Calculated properties

With SevenNet-0+D3(BJ) (machine-learned potential), we obtain for Mg3Sb2 [P-3m1] (-3% biaxial strain in the (10-10) plane, other dimensions held) (remark: without LO-TO splitting) a highest optical phonon frequency at Γ of 242 cm⁻¹.

Calculations on rock-salt zirconium(III) nitride [Fm-3m, cubic] with TPSS (remark: without LO-TO splitting) yield a highest optical phonon frequency at Γ of 497 cm⁻¹.

With DFT (PBEsol), we obtain for LuSc3N [Pm-3m, cubic] (remark: without LO-TO splitting) a highest optical phonon frequency at Γ of 332 cm⁻¹.

With LDA+U, we obtain for marcasite-type FeSe2 [Pnnm] (-1% biaxial strain in the (010) plane) (remark: without LO-TO splitting) a highest optical phonon frequency at Γ of 349 cm⁻¹.

Calculations on SnSi3O8 [Cmmm, orthorhombic] (+1.2% [100] uniaxial strain) with DFT (PBEsol) (remark: without LO-TO splitting) yield a highest optical phonon frequency at Γ of 891 cm⁻¹.

Calculations on a 2D sheet of TiGePTe2 (biaxial strain ε∥ = +2%) with rev-vdW-DF2 (remark: without LO-TO splitting) yield a highest optical phonon frequency at Γ of 266 cm⁻¹.

With SevenNet-0 (machine-learned potential), we obtain for Sn3CaBa2O9 [P-3m1, trigonal] (remark: without LO-TO splitting) a highest optical phonon frequency at Γ of 739 cm⁻¹.

Calculations on CsCl-type nickel monoaluminide with r2SCAN meta-GGA (remark: without LO-TO splitting) yield a highest optical phonon frequency at Γ of 311 cm⁻¹.

Calculations on Ge5C3 [P-43m, cubic] with PET-OMat-S (machine-learned potential) (remark: without LO-TO splitting) yield a highest optical phonon frequency at Γ of 594 cm⁻¹.

With SevenNet-0 (machine-learned potential), we obtain for Ti2SnO6 [C222, orthorhombic] (remark: without LO-TO splitting) a highest optical phonon frequency at Γ of 930 cm⁻¹.

Calculations on CSi3 [P3m1, trigonal] with Tersoff (force field) (remark: without LO-TO splitting) yield a highest optical phonon frequency at Γ of 858 cm⁻¹.

Calculations on PtSi [P213] with DFT (PBE) (remark: without LO-TO splitting) yield a highest optical phonon frequency at Γ of 289 cm⁻¹.

With PET-OMat-S (machine-learned potential), we obtain for RuTaN2 [P-3m1, trigonal] (remark: without LO-TO splitting) a highest optical phonon frequency at Γ of 570 cm⁻¹.

Calculations on AgScBr4 [P2/m, monoclinic] with PET-OMat-S+D3(BJ) (machine-learned potential) (remark: without LO-TO splitting) yield a highest optical phonon frequency at Γ of 262 cm⁻¹.

Calculations on Cs2LiPb3I9 [P-3m1] with PET-OMAD-S (machine-learned potential) (remark: without LO-TO splitting) yield a highest optical phonon frequency at Γ of 127 cm⁻¹.

Calculations on Ba2SeS [P4/mmm, tetragonal] (+3.6% equibiaxial strain in (001), other strain components zero) with DFT (PBEsol) (remark: without LO-TO splitting) yield a highest optical phonon frequency at Γ of 150 cm⁻¹.

Calculations on Al2CS [R3m, rhombohedral] (-1% [1-100] uniaxial strain) with PET-OMAD-S (machine-learned potential) (remark: without LO-TO splitting) yield a highest optical phonon frequency at Γ of 728 cm⁻¹.

Calculations on WO3 [Pm-3m] with DFT (PBEsol) (remark: without LO-TO splitting) yield a highest optical phonon frequency at Γ of 589 cm⁻¹.

With MACE-MPA-0 (machine-learned potential), we obtain for HgMgSeTe [R3m, rhombohedral] (remark: without LO-TO splitting) a highest optical phonon frequency at Γ of 223 cm⁻¹.

Calculations on platinum ditelluride [P-3m1, trigonal] (+2% equibiaxial strain in (10-10), other strain components zero) with rev-vdW-DF2 (remark: without LO-TO splitting) yield a highest optical phonon frequency at Γ of 161 cm⁻¹.

Calculations on Hg3BN3 [P4/mmm, tetragonal] with r2SCAN meta-GGA (remark: without LO-TO splitting) yield a highest optical phonon frequency at Γ of 1644 cm⁻¹.

With AM05, we obtain for SnGeSi6 [R3m, rhombohedral] ((0001) biaxial strain, ε = +3.6%) (remark: without LO-TO splitting) a highest optical phonon frequency at Γ of 468 cm⁻¹.

With MACE-MPA-0 (machine-learned potential), we obtain for Pt6CuAl [P4/mmm] (remark: without LO-TO splitting) a highest optical phonon frequency at Γ of 207 cm⁻¹.

With EAM (force field), we obtain for MoTa [Cmmm, orthorhombic] ([100], [010] shear strain component = +2.4%) (remark: without LO-TO splitting) a highest optical phonon frequency at Γ of 224 cm⁻¹.

Calculations on NbTaC2 [P-6m2, hexagonal] (+1.6% equibiaxial strain in (0001), other strain components zero) with SevenNet-l3i5 (machine-learned potential) (remark: without LO-TO splitting) yield a highest optical phonon frequency at Γ of 596 cm⁻¹.

Calculations on PbMgN2 [R-3m, rhombohedral] with DFT (PBEsol) (remark: without LO-TO splitting) yield a highest optical phonon frequency at Γ of 503 cm⁻¹.

Calculations on W8Ni3Co [Pm-3m, cubic] with SevenNet-0 (machine-learned potential) (remark: without LO-TO splitting) yield a highest optical phonon frequency at Γ of 248 cm⁻¹.

In the lab, unstrained BN (hexagonal layered (h-BN), P63/mmc) shows a highest zone-centre phonon of 1365 cm⁻¹ (powder, Raman spectroscopy). Calculations on boron nitride [P-6m2, hexagonal] ((0001) biaxial strain, ε = +1.5%) with rev-vdW-DF2 (remark: without LO-TO splitting) yield a highest optical phonon frequency at Γ of 1264 cm⁻¹.

With r²SCAN+D3(BJ), we obtain for InSc2YN4 [I4/mmm, tetragonal] (remark: without LO-TO splitting) a highest optical phonon frequency at Γ of 553 cm⁻¹.

With PET-OMat-S (machine-learned potential), we obtain for FeMnY2O6 [Fm-3m, cubic] (remark: without LO-TO splitting) a highest optical phonon frequency at Γ of 731 cm⁻¹.

Calculations on MgCu2-type Ru2Th ((001) biaxial strain, ε = +1%) with CHGNet 0.3.0 (machine-learned potential) (remark: without LO-TO splitting) yield a highest optical phonon frequency at Γ of 48 cm⁻¹.

With PBEsol+U, we obtain for rutile NiF2 [P42/mnm] (+1.6% biaxial strain in the (001) plane) (remark: without LO-TO splitting) a highest optical phonon frequency at Γ of 516 cm⁻¹.